Calculated properties

Within DFT-PBE, Cu₂CdSn (P6̄m2, #187) is found to have a DOS within ~0.2 eV of E_F of 0.469 states/eV per atom, a Fermi velocity averaged over the Fermi surface of 9.458 10⁵ m/s, an arithmetic mean of the Voigt and Reuss shear moduli of 13.73 GPa, an E_Hill of 38.77 GPa, an elastic constant C11 of 83.64 GPa and an elastic constant C12 of 71.88 GPa.
The (010) surface of SnSi5C2 (Cm) (8.9 Å film) was studied in DFT-r2SCAN (remark: doubtful: it includes the strain energy of another functional's geometry), where its surface energy per unit area equals 1.28 J/m².
Within DFT-PBE, a slab cut parallel to the (110) plane of NiZn (~12 Å thick) is found to have a work function φ of 4.48 eV.
A 2D slab of Sb₂SSeTe (R3m, #160) (2L) was studied in PBE+D3(BJ) (remark: doubtful), where its conduction band minimum below the vacuum level equals 4.49 eV.
The (110) surface of PbCl2 (Fm-3m) (12.2 Å film) was studied in DFT-PBEsol, where its IP equals 6.52 eV.
Within DFT (LDA), the PtAu(112̄0) surface (P6̄m2, #187) (slab thickness = 4.2 Å) is found to have a DOS within ~0.2 eV of E_F of 1.162 states/eV per atom.
Within DFT-r2SCAN, the Al₂Pd₃(110) surface (I4/mmm, #139) (slab thickness = 8.7 Å) (remark: doubtful) is found to have a DOS within ~0.2 eV of E_F of 0.303 states/eV per atom.
ScAlN2 (R-3m) was studied in PBE0, where its calculated electronic band gap equals 2.68 eV.
Within rev-vdW-DF2, a sheet of 3R-WS2 (R3m) (1 layer) is found to have a conduction band minimum below the vacuum level of 3.96 eV.
Zn substituting for Al (3-fold site) in Ba5Al5Pb (P-6m2) (1 in 15) was studied in DFT-r2SCAN (remark: doubtful: the cells may differ in a second way, such as a distortion that only some of them made, so their differences needn't come from the stated change), where its lattice parameter a equals 6.132 angstrom, its c equals 11.13 angstrom, its mean dopant–neighbour distance over the 3 closest atoms equals 2.615 angstrom and its change in cell volume per atom equals 0.434 %.
Within DFT-PBEsol, zinc-blende GaN is found to have a lattice parameter a of 4.497 angstrom, a mass density of 6.117 g cm⁻³, a ⟨d_NN⟩ of 1.947 angstrom and a mean separation ⟨d⟩ between gallium and its 4 closest neighbors of 1.947 angstrom. In experiments on it, a = 4.503 Å (zinc blende, grown on cubic substrate) and the density is 6.095 g/cm³ (zincblende).
A neutral C-site vacancy (V(C)) (site 5 of 6) in SnSi₅C₆ (P3m1, #156) (48-atom supercell, elemental reference states) was studied in PET-OMAD-S+D3(BJ) (machine-learned potential), where its formation enthalpy equals 3.33 eV.
Within SCAN, GaAl₂P₂As (Imm2, #44) is found to have an orientationally averaged effective hole mass (harmonic average) of 0.291 m₀.
A neutral Sn-on-Ge antisite defect (Sn(Ge)) in SnGeO₄ (Cmmm, #65) (24-atom supercell, elemental reference states) was studied in optB86b-vdW (remark: doubtful: it includes the strain energy of another functional's geometry), where its formation enthalpy equals 0.09 eV.
InBAlAs3 (Imm2) was studied in DFT-PBEsol, where its lattice parameter a equals 3.823 angstrom, its lattice constant b equals 3.849 angstrom, its c equals 17.19 angstrom, its mass density equals 4.956 g cm⁻³, its ⟨d_NN⟩ equals 2.335 angstrom and its smallest interatomic separation equals 2.203 angstrom.
Within DFT (LDA), ScBS₂O (Cc, #9) is found to have a formation energy of -1.95 eV/atom.
Within rev-vdW-DF2, WZrMo₂Se₈ (Pmm2, #25) is found to have a calculated electronic band gap of 0.00 eV.
Within DFT-r2SCAN, the cinnabar CdTe(101̄0) surface (slab thickness = 9.1 Å) is found to have a conduction band minimum below the vacuum level of 4.29 eV. In the lab, CdTe (F-43m) shows an electron affinity of 4.28 eV.
Within PET-MAD-S 1.6 (machine-learned potential), fluorite CaF₂ is found to have a mean atomic volume of 13.5 A^3/atom. Experiment gives it a volume of 13.59 Å³/atom (diffraction).
Within PET-OMAD-S (machine-learned potential), neutral Cu at an interstitial site (Cuᵢ) in Ca₂SnPCl₃ (P4/mmm, #123) (28-atom supercell, elemental reference states) is found to have a formation enthalpy of 2.82 eV.
Within DFT-r2SCAN, HgZn₃TeSe₃ (Cm, #8) is found to have a formation energy of -0.60 eV/atom.
Within DFT-PBE, the (111) surface of K (Im-3m) (7.6 Å film) is found to have a ⟨d_NN⟩ of 4.442 angstrom, a film thickness (nucleus to nucleus) of 5.885 angstrom and a smallest interatomic separation of 4.414 angstrom.
A neutral Cl vacancy in CsKTeCl6 (F-43m) (36-atom cell, from the pure elements) was studied in DFT-PBE, where its formation enthalpy equals 1.79 eV.
Within DFT-PBEsol, a neutral Si-site vacancy (V(Si)) (site 1 of 2) in Mg₄SnGeSi₂N₈ (P1, #1) (32-atom simulation cell) is found to have a calculated maximum gap around the Fermi energy of 1.648 eV.